Calculated properties

| Compound | Symmetry | System | experimental value | Functional | Remark | Formation energy per atom [eV per atom] |
|---|---|---|---|---|---|---|
| monoclinic S4 Te3 Y4 | C2/m, no. 12 | - | - | HSE06 hybrid DFT | - | -1.94 |
| monoclinic Co1 Sc1 Si2 Ti1 | C2/m, no. 12 | - | - | vdW-DF2 | doubtful: it includes the strain energy of another functional's geometry | -0.55 |
| trigonal Cd1 Mg7 S6 Se2 | P3m1, no. 156 | - | - | DFT (PBEsol) | - | -1.26 |
| tetragonal Co3 V1 | I4/mmm, no. 139 | - | - | PET-OMat-S (machine-learned potential) | - | -0.12 |
| fluorite titania | - | - | TiO2 (phase not stated): formation enthalpy -3.264 eV/atom (298 K) | DFT (PBEsol) | - | -2.91 |
| TaNb | Pmm2 | - | - | RPA@r2SCAN | - | 0.00 |
| tetragonal Cu1 Hf1 Mn1 Rh1 | P-42m, no. 111 | - | - | DFT (PBEsol) | - | -0.23 |
| hexagonal Ni3 Ti4 | P6/mmm, no. 191 | - | - | MACE-MPA-0 (machine-learned potential) | - | -0.30 |
| trigonal Al2 In4 N3 Sb3 | P3m1, no. 156 | - | - | r2SCAN meta-GGA | - | -0.07 |
| tetragonal Ge1 In2 Mg1 N4 | I-42m, no. 121 | - | - | RPA@r2SCAN | - | -0.33 |
| trigonal Bi1 Sb2 Te3 | P-3m1, no. 164 | - | - | SCAN+rVV10 | - | -0.10 |
| hexagonal Al1 Pd2 | P6_3/mmc, no. 194 | - | - | RPA@PBEsol | doubtful: it includes the strain energy of another functional's geometry | -0.80 |
| orthorhombic nickel(II) selenate | Cmcm, no. 63 | - | - | r2SCAN+rVV10 | not the ground state | -0.93 |
| tetragonal Cd1 Hg2 Te4 Zn1 | P-4m2, no. 115 | - | - | DFT-LDA | doubtful: it includes the strain energy of another functional's geometry | -0.23 |
| tetragonal Fe1 Ga3 Mn2 | P4/mmm, no. 123 | - | - | PET-OMat-S (machine-learned potential) | - | -0.11 |
| trigonal Al2 Co3 Cu1 | P3m1, no. 156 | - | - | MACE-MPA-0 (machine-learned potential) | - | -0.07 |
| rhombohedral O2 W1 Zn1 | R-3m, no. 166 | - | - | mBEEF | doubtful: it includes the strain energy of another functional's geometry | -1.17 |
| triclinic Al2 Li2 S3 Se1 | P1, no. 1 | P1-ordered, unlike-pair fraction 58% | - | PET-OMAD-S (machine-learned potential) | - | -1.15 |
| tetragonal Br4 Cl2 In2 Pd1 | I4/mmm, no. 139 | - | - | r2SCAN-L | - | -0.72 |
| cubic Co1 Cu1 Ir1 Ti1 | F-43m, no. 216 | - | - | RPA@PBEsol | doubtful: it includes the strain energy of another functional's geometry | -0.27 |
| orthorhombic Al4 Cu2 Ru1 | Cmmm, no. 65 | - | - | DFT (PBEsol) | - | -0.40 |
| orthorhombic Al2 Ni1 Sr1 | Cmcm, no. 63 | - | - | DFT-LDA | doubtful: it includes the strain energy of another functional's geometry | -0.44 |
| tetragonal Fe1 Ir4 Sn1 Zn2 | P4/mmm, no. 123 | - | - | DFT (PBEsol) | - | -0.11 |
| SnReTe4 | C2/m | - | - | r2SCAN+rVV10 | - | 0.00 |
| Bi3O4I | P4/mmm | - | - | r2SCAN meta-GGA | - | -1.28 |
| Pb3Be2S5 | R3m | - | - | r2SCAN+rVV10 | - | -0.73 |
| orthorhombic Al3 Pt5 | Cmmm, no. 65 | - | Al3 Pt5 (Pbam): formation enthalpy -704 kJ/mol (quoted from the de Boer and Pretorius compilations) | r2SCAN meta-GGA | - | -0.96 |
| monoclinic Cu2 Sn1 Te3 | Cm, no. 8 | Cm configuration | Cu2 Sn1 Te3 (phase not stated): formation enthalpy -118.7 kJ/mol (298 K, EMF) | PET-OMat-S (machine-learned potential) | - | -0.11 |
| trigonal B1 Ga4 In3 Sb8 | P3m1, no. 156 | - | - | DFT (PBEsol) | - | 0.08 |
| Ni7Pt2 | P-62m | - | - | r2SCAN meta-GGA | - | 0.05 |
| trigonal Co3 Cu1 In4 | P3m1, no. 156 | - | - | r2SCAN+rVV10 | - | 0.36 |
| HfSn4S7Se3 | P3m1 | - | - | HSE06 hybrid DFT | doubtful: it includes the strain energy of another functional's geometry | -0.64 |